BaBeGeO₄ [P3] by r²SCAN => energy of formation -2.56 eV per atom
Hf2B3Cl [P-3m1] by r²SCAN+rVV10 => share of sunlight that a flat surface absorbs 51 %, plasmonic quality −ε1/ε2 at 633 nm 0.00, reflectance at 633 nm 50 %, contrast of the reflectance between polarisations at 633 nm 3 points
Zn₃ScGaO₆ [R3m] by r²SCAN => volume 11.5 Å³ per atom
Zn₄Al₄Mo₃O₁₆ [P6₃mc] by r²SCAN => energy of formation -2.42 eV per atom
Ti₃HgC [Pm-3m] by PBEsol => net moment 0.00 μB per atom
SrPt3Al2 [P6/mmm] by PBEsol => density 11.19 g/cm³, states at Fermi level 0.24 per eV per atom
Ge2O3Te [Ima2] by r²SCAN => energy of formation -1.26 eV per atom
β-AuSe by rev-vdW-DF2 => energy of formation -0.06 eV per atom [experiment: formation enthalpy = -0.04668 eV/atom]
SrNiSb [P6₃/mmc] by r²SCAN => largest atomic moment 0.23 μB, magnetisation 0.04 T, size of the spin polarisation at Fermi level 58 %, lead of parallel spins over the best other order 7.5 meV per magnetic atom
NaLiSb₂Te₄ [R-3m] by r²SCAN => volume 30.2 Å³ per atom
KNaCl2 [Imma], compare: mixture by LDA against the same mixture => energy in LDA above the mixture of its competing phases 35 meV per atom
VRhSi [Pnma] by r²SCAN => volume 13.8 Å³ per atom
Rb₂PdF₆ [Fm-3m] by HSE06 => computed least direct gap 4.61 eV
TiO(SO₄) [Cmc2₁] by r²SCAN+D4 => volume 13.4 Å³ per atom [experiment: TiO(SO4) (Pnma): volume = 12.95 Å³/atom (298 K, diffraction)]
CaZnGaSiP [P3m1] by HSE06 => computed band gap 0.49 eV
Li₃MgPd₂Ge₂ [R3m] by r²SCAN => density 5.83 g/cm³, energy above competing phases 3 meV/atom, cohesive energy 3.34 eV/atom, states at Fermi level 0.31 per eV per atom
α-NaSbS₂ by HSE06 => computed band gap 1.68 eV [experiment: band gap = 1.73 eV (monoclinic, powder, 300 K, UV-Vis diffuse reflectance)]
ThRu₂Ge₂ [I4/mmm] by r²SCAN => phonon-limited resistivity at 300 K along the best direction 12.44 μΩ cm, ratio of the highest to the lowest resistivity by direction 3.06, phonon-limited resistivity at 77 K by Ziman's formula in r2SCAN 4.23 μΩ cm, rise of the phonon-limited resistivity with temperature at 300 K in r2SCAN 0.353 % per K, Drude lifetime of the electrons at 300 K in r2SCAN 11.6 fs, plasma energy in r2SCAN 4.33 eV
CdPt₃O₆ [Cmmm] by HSE06 => computed band gap 1.24 eV
YTiGe [P4/nmm] by PBEsol => density 5.70 g/cm³, states at Fermi level 0.99 per eV per atom
KInI₂Br₂ [Cc] by evGW0 from r²SCAN => least direct gap by evGW0 5.28 eV
zinc-blende CuCl [F-43m] by HSE06 => volume 20.2 Å³ per atom [experiment: volume = 19.90 Å³/atom (diffraction)]
HfCuSi₂ [P4/nmm] by r²SCAN+rVV10 => energy of formation -0.50 eV per atom
Ta₂BeSi [Amm2] by PBEsol => net moment 0.00 μB per atom
BiPtSe [P3m1] by r²SCAN+rVV10 => density 11.62 g/cm³, energy above competing phases 60 meV/atom, cohesive energy 4.12 eV/atom, states at Fermi level 0.48 per eV per atom
NaZnP [P6₃/mmc] by rev-vdW-DF2 => volume 20.0 Å³ per atom
Si4Se3 [R-3] by r²SCAN+rVV10 => computed Kane energy of the transition across the least direct gap 0.48 eV, computed height of the onset of absorption above the band gap 0.32 eV
FeNb3N3 [Pmma] by r²SCAN => net moment 0.00 μB per atom
Ti₃N₂H [R3m] by r²SCAN => energy of formation -1.52 eV per atom
Li₃BiS₃ [P4/nmm] by r²SCAN+rVV10 => energy of formation -1.10 eV per atom
CsGaO₂ [Pbca] by r²SCAN => density 5.48 g/cm³, energy above competing phases 12 meV/atom, cohesive energy 4.28 eV/atom
orthorhombic Ca₂Sn by r²SCAN+rVV10, averaged at 300 K => mean hole mass 0.35 mₑ